Calculated properties

Task: estimate the DFT (LDA) result for CdCuW2O8 (space group P2).
Answer: volume per atom 11.3 Å³ per atom

Task: estimate the DFT-r2SCAN result for ordered TiGe0.5Si1.5 (space group P2/c).
Answer: volume per atom 14.4 Å³ per atom

Task: estimate the WC result for layered lithium niobite.
Answer: volume per atom 9.5 Å³ per atom
In experiments on it, the volume is 9.66 Å³/atom (diffraction).

Q: What does DFT-PBE give for tetragonal Ruddlesden-Popper Hf2Sr3O7 (space group I4/mmm) (under uniaxial strain of -2.4% in the [110] direction)?
A: The volume per atom is 14.8 Å³ per atom.